First-principles data

* orthorhombic calcium cobalt iridium boride CaCoIr₂B₂ [Cmmm]: r2SCAN largest local moment 0.68 Bohr magnetons, saturation magnetization 0.00 T, absolute spin polarisation at the Fermi level 0.0 %, ferromagnetic stabilization energy relative to the lowest competing magnetic order -15 meV per magnetic atom
* orthorhombic lithium iron oxide LiFeO₂ [Pna2₁]: r²SCAN+U largest local moment 3.71 Bohr magnetons, saturation magnetization 0.00 T, ferromagnetic stabilization energy relative to the lowest competing magnetic order -252 meV per magnetic atom [experiment: LiFeO2 (tetragonal, I41/amd): ordered moment 4.5 μB (for Fe, 77 K)]
* monoclinic Li₃MnBr₂Cl₃ [Pm]: r²SCAN+U (remark: the magnetic order is undecided) largest local moment 4.60 Bohr magnetons, saturation magnetization 0.28 T, ferromagnetic stabilization energy relative to the lowest competing magnetic order 0.0 meV per magnetic atom
* CuCoMnF6 [Pc]: r²SCAN+U largest local moment 4.15 Bohr magnetons, saturation magnetization 0.00 T, ferromagnetic stabilization energy relative to the lowest competing magnetic order -40.8 meV per magnetic atom
* LiCaFeF6 [P312]: r²SCAN+U largest local moment 4.10 Bohr magnetons, saturation magnetization 0.52 T, ferromagnetic stabilization energy relative to the lowest competing magnetic order 0.0 meV per magnetic atom
* cubic vanadium bromide VBr₄ [P-43m]: r²SCAN+U largest local moment 1.00 Bohr magnetons, saturation magnetization 0.00 T, ferromagnetic stabilization energy relative to the lowest competing magnetic order -1 meV per magnetic atom
* monoclinic Tl₂Fe₃O₃(AsO₄)₂ [C2]: r2SCAN (remark: the magnetic order is undecided) largest local moment 3.68 Bohr magnetons, saturation magnetization 0.00 T, ferromagnetic stabilization energy relative to the lowest competing magnetic order -244.3 meV per magnetic atom
* rhombohedral lutetium iron fluoride LuFeF₆ [R-3]: r²SCAN+U largest local moment 4.12 Bohr magnetons, saturation magnetization 0.00 T, ferromagnetic stabilization energy relative to the lowest competing magnetic order -2 meV per magnetic atom
* triclinic Na₂NiP₂O₇ [P-1]: r2SCAN largest local moment 1.71 Bohr magnetons, saturation magnetization 0.00 T, ferromagnetic stabilization energy relative to the lowest competing magnetic order -1 meV per magnetic atom
* Ba3CoO5 [I4/mcm]: r2SCAN largest local moment 2.91 Bohr magnetons, saturation magnetization 0.00 T, ferromagnetic stabilization energy relative to the lowest competing magnetic order -2 meV per magnetic atom
* Cu3TiO4 [P-1]: r2SCAN largest local moment 0.62 Bohr magnetons, saturation magnetization 0.00 T, ferromagnetic stabilization energy relative to the lowest competing magnetic order -9 meV per magnetic atom
* rhombohedral calcium magnesium vanadium oxide CaMg₃VO₅ [R3m]: r2SCAN largest local moment 2.06 Bohr magnetons, saturation magnetization 0.00 T, ferromagnetic stabilization energy relative to the lowest competing magnetic order -300 meV per magnetic atom
* Tl3CrS4 [I-43m]: r²SCAN+rVV10 (remark: the magnetic order is undecided) largest local moment 1.28 Bohr magnetons, saturation magnetization 0.06 T, absolute spin polarisation at the Fermi level 100 %, ferromagnetic stabilization energy relative to the lowest competing magnetic order 2 meV per magnetic atom
* monoclinic nickel manganese fluoride Ni₂Mn₃F₁₀ [C2/m]: PBE largest local moment 4.12 Bohr magnetons, saturation magnetization 0.69 T, ferromagnetic stabilization energy relative to the lowest competing magnetic order -106 meV per magnetic atom
* tetragonal potassium nickel cobalt sulfide KNiCoS₂ [I-4m2]: r2SCAN (remark: the magnetic order is undecided) largest local moment 2.21 Bohr magnetons, saturation magnetization 0.00 T, absolute spin polarisation at the Fermi level 0.0 %, ferromagnetic stabilization energy relative to the lowest competing magnetic order -3 meV per magnetic atom
* tetragonal Mn₃GeN [I4/mcm]: r2SCAN largest local moment 3.24 Bohr magnetons, saturation magnetization 0.60 T, absolute spin polarisation at the Fermi level 24 %, ferromagnetic stabilization energy relative to the lowest competing magnetic order -220 meV per magnetic atom [experiment: saturation moment per atom 0.158 μB (T4 tetragonal, approximate, extrapolated to 0 K and infinite field)]
* La2NiFeO6 [R-3]: r²SCAN+U (remark: the magnetic order is undecided) largest local moment 3.73 Bohr magnetons, saturation magnetization 0.59 T, absolute spin polarisation at the Fermi level 100 %, ferromagnetic stabilization energy relative to the lowest competing magnetic order 4 meV per magnetic atom
* Mn3Ti3O8 [P2221]: r²SCAN+U largest local moment 4.19 Bohr magnetons, saturation magnetization 0.21 T, ferromagnetic stabilization energy relative to the lowest competing magnetic order -34 meV per magnetic atom
* tetragonal UPS [P4/nmm]: r2SCAN (remark: the magnetic order is undecided) largest local moment 2.24 Bohr magnetons, saturation magnetization 0.50 T, absolute spin polarisation at the Fermi level 65 %, ferromagnetic stabilization energy relative to the lowest competing magnetic order 1 meV per magnetic atom [experiment: ordered moment 1.6 μB (ZrSiS type, for U), saturation moment per atom 0.3433 μB (single crystal, 20 K, vibrating-sample magnetometry)]
* FeCo [Fd-3m]: r2SCAN largest local moment 2.86 Bohr magnetons, saturation magnetization 2.40 T, absolute spin polarisation at the Fermi level 59 %, ferromagnetic stabilization energy relative to the lowest competing magnetic order 269 meV per magnetic atom [experiment: FeCo (Pm-3m): ordered moment 2.9 μB (for Fe, ordered alloy, neutron diffraction and magnetometer); FeCo (phase not stated): saturation magnetisation 2.4 T (approximate value, 50% Co)]
* orthorhombic strontium ruthenium oxide SrRuO₄ [Cmc2₁]: r2SCAN largest local moment 0.79 Bohr magnetons, saturation magnetization 0.00 T, ferromagnetic stabilization energy relative to the lowest competing magnetic order -65.3 meV per magnetic atom
* orthorhombic potassium manganese fluoride KMnF₅ [Immm]: r²SCAN+U largest local moment 2.43 Bohr magnetons, saturation magnetization 0.00 T, ferromagnetic stabilization energy relative to the lowest competing magnetic order -6 meV per magnetic atom
* orthorhombic potassium nickel vanadium selenide KNiVSe₃ [Cmcm]: r2SCAN (remark: the magnetic order is undecided) largest local moment 1.77 Bohr magnetons, saturation magnetization 0.03 T, absolute spin polarisation at the Fermi level 32 %
* Tl2Cu3Pd2PtO8 [Pmm2]: r²SCAN+rVV10 largest local moment 0.45 Bohr magnetons, saturation magnetization 0.00 T, absolute spin polarisation at the Fermi level 0.0 %, ferromagnetic stabilization energy relative to the lowest competing magnetic order -10 meV per magnetic atom
* monoclinic lithium cobalt iron oxide Li₄CoFe₃O₈ [Pm]: r²SCAN+U largest local moment 3.72 Bohr magnetons, saturation magnetization 0.07 T, ferromagnetic stabilization energy relative to the lowest competing magnetic order -230 meV per magnetic atom
* WCoP [P-62m]: r2SCAN largest local moment 0.56 Bohr magnetons, saturation magnetization 0.22 T
* tetragonal zirconium vanadium fluoride ZrVF₆ [P4/mmm]: r²SCAN+U largest local moment 2.22 Bohr magnetons, saturation magnetization 0.00 T, ferromagnetic stabilization energy relative to the lowest competing magnetic order -22.9 meV per magnetic atom
* Cs3Cr3Sn2Bi6Sb [Pm]: r2SCAN largest local moment 3.25 Bohr magnetons, saturation magnetization 0.00 T, absolute spin polarisation at the Fermi level 0.0 %, ferromagnetic stabilization energy relative to the lowest competing magnetic order -292.5 meV per magnetic atom
* monoclinic manganese oxide Mn₇O₁₂ [C2/m]: r2SCAN largest local moment 3.82 Bohr magnetons, saturation magnetization 0.28 T, ferromagnetic stabilization energy relative to the lowest competing magnetic order -62 meV per magnetic atom
* triclinic Mn₂AsO₆ [P1]: r²SCAN+U largest local moment 3.39 Bohr magnetons, saturation magnetization 0.00 T, ferromagnetic stabilization energy relative to the lowest competing magnetic order -0.6 meV per magnetic atom
* monoclinic gadolinium tantalum vanadium oxide GdTaVO₆ [P2₁]: r2SCAN largest local moment 6.86 Bohr magnetons, saturation magnetization 0.00 T, ferromagnetic stabilization energy relative to the lowest competing magnetic order -3 meV per magnetic atom
* monoclinic sodium manganese fluoride NaMn₂F₆ [Pc]: r²SCAN+U (remark: the magnetic order is undecided) largest local moment 3.85 Bohr magnetons, saturation magnetization 0.89 T, absolute spin polarisation at the Fermi level 100 %, ferromagnetic stabilization energy relative to the lowest competing magnetic order 0.0 meV per magnetic atom